DFT results

PbNi₃Mn₄O₁₂ (space group Im3̄) / r2SCAN / E_f: -1.6 eV per atom
MgBP3O10 (space group C2) / HSE06 / E_f: -2.4 eV per atom
RbAgCu₂F₆ (space group P4/nbm) / r2SCAN / E_f: -2.0 eV per atom
CoPO₄·H₂O (space group C2/c), without spin polarization / r2SCAN+U / E_f: -1.7 eV per atom
CaNi2Be2 (space group I4/mmm) / r2SCAN / E_f: 0.0 eV per atom
InF (space group P4/nmm) / r2SCAN+rVV10 / E_f: -1.9 eV per atom
Cs3NbO2(O2)2 (space group C2) / r2SCAN / E_f: -1.9 eV per atom
BaPdS₂ (space group Cmcm) / PBE / E_f: -1.3 eV per atom
CsCuI₂ (space group C2/c) / r2SCAN+rVV10 / E_f: -1.0 eV per atom
RbPd₂F₅ (space group Imma) / r2SCAN+rVV10 / E_f: -1.9 eV per atom
Na4SiO4 (space group P-1) / r2SCAN / E_f: -2.3 eV per atom [measured: formation enthalpy = -503.5 kcal/mol (298 K)]
sulvanite-type Cu₃TaSe₄ / r2SCANh / E_f: -0.7 eV per atom
Ba₃P₁₄ (space group P4̄m2) / r2SCAN+rVV10 / E_f: -0.6 eV per atom
alpha-NaMnO₂ / PBE0 / E_f: -1.9 eV per atom
Np₂AsTe (space group R3̄m) / PBE / E_f: -0.7 eV per atom
LiIrAl₂ (space group Fm3̄m) / r2SCAN / E_f: -0.8 eV per atom
Mn4SnSe2 (space group I4/mmm) / r2SCAN / E_f: -0.5 eV per atom
CaMg₄ZnP₄ (space group P3m1) / r2SCAN+rVV10 / E_f: -0.9 eV per atom
RbNaLu2Se4 (space group R-3m) / r2SCAN+rVV10 / E_f: -1.9 eV per atom
claudetite II (As₂O₃) / r2SCAN+D4 / E_f: -1.3 eV per atom [measured: formation enthalpy = -654.7 kJ/mol (298.15 K, critical compilation of thermochemical measurements)]
IrAu₄Zn₅ (space group P2/m) / r2SCAN / E_f: -0.2 eV per atom
La₂O₂Se (space group C2/m) / r2SCAN+D4 / E_f: -3.4 eV per atom
Cs2TiSiO5 (space group C2/m) / r2SCAN / E_f: -2.8 eV per atom
NaBiS₂ (space group C2/c) / rev-vdW-DF2 / E_f: -0.8 eV per atom
BiMnTe₂I (space group C2/m) / r2SCAN+rVV10 / E_f: -0.5 eV per atom
NiNbO₄ (space group C2/m) / r2SCAN+U / E_f: -2.1 eV per atom
Ti₃Ru₃AlGe₂ (space group P6̄2m) / r2SCAN / E_f: -0.7 eV per atom
ν-DyBO₃ (space group P1̄) / PBE / E_f: -3.1 eV per atom
BaRhF₇ (space group P1̄) / r2SCAN / E_f: -2.5 eV per atom
TaWRe (space group P4mm) / r2SCAN / E_f: -0.3 eV per atom
LuRu₂C₂ (space group P3̄m1) / r2SCAN / E_f: -0.2 eV per atom
LuGaO₃ (space group R3̄) / r2SCAN / E_f: -2.9 eV per atom